At the HSE06+BSE level, tetragonal CsHBr$_{2}$ [I4/mcm] shows an E$_{b}$ (lowest direct exciton) of 0.842 eV and a RI at 589 nm (incl. excitons) of 1.853.
According to HSE06+D3, trigonal Ga$_{5}$Al$_{3}$Te$_{3}$Se$_{5}$ [P3m1] (at 1 GPa) has a calculated minimum direct energy gap of 1.365 eV and a reciprocal of the direction-averaged inverse hole effective mass of 0.298 m_e.
According to PET-OMat-S (machine-learned potential), hexagonal La$_{3}$PdGa$_{5}$ [P-62m] has an elastic stiffness constant C$_{44}$ of 49.68 GPa, a Poisson's ratio ν$_{H}$ in the Hill approximation of 0.291, a longitudinal sound speed in the polycrystalline material of 3.809 km s⁻¹, a transverse elastic wave velocity in the polycrystal of 2.069 km s⁻¹ and a Debye temperature from elastic constants of 241.9 K.
According to HSE06, tetragonal Cs$_{2}$MoBr$_{5}$I [I4mm] has a net magnetic moment μ of 0.22 μB/atom.
As measured, C5FeO5 (C2/c) at ambient pressure has a volume of 16.01 Å³/atom (diffraction). According to HSE06+D3, monoclinic C$_{5}$FeO$_{5}$ [C2/c] (at 1.5 GPa) has an average volume per atom of 14.2 Å3/atom.
According to r2SCAN, Mg2Hf2Pt4SbAs3 [C2] (-0.8% biaxial strain in the (001) plane) has an E(ε) − E(0) of 1.572 meV per atom and an average of the two in-plane principal stresses (tension taken as positive) of -1.621 GPa.
At the PBEsol level, Zr8Co4SnSb3 [Cm] shows a mean first-shell distance at the Zr site of 2.630 Å.
According to r2SCAN, cubic MgZrPdHg [F-43m] has a lowest ω$_{opt}$(Γ) (< 0 if imaginary) of 72.21 cm-1.
When unstrained ZnSiP2 (I-42d) is measured, the hole mass is 0.4 m_e. According to PBEsol, chalcopyrite zinc silicon diphosphide (-0.8% equibiaxial strain in (110)) has a reciprocal of the direction-averaged inverse hole effective mass of 0.268 m_e, an E(ε) − E(0) of 1.482 meV per atom and an average of the two in-plane principal stresses (tension taken as positive) of -1.597 GPa.
At the r2SCAN+D3(BJ) level, monoclinic HfZr$_{3}$S$_{3}$Se$_{5}$ [Cm] (sheared by +4.5% between the [010] and [100] axes) shows an E(ε) − E(0) of 1.773 meV per atom and a tangential stress of 0.512 GPa.
At the PET-MAD-S 1.6 (machine-learned potential) level, tetragonal Rb$_{2}$LiAuH$_{6}$ [I4/mmm] shows a formation enthalpy of -0.17 eV/atom.
At the HSE06 level, tetragonal InPd$_{6}$Te [P4/mmm] (uniaxial strain ∥ [110]: +1%) shows an average volume per atom of 16.3 Å3/atom.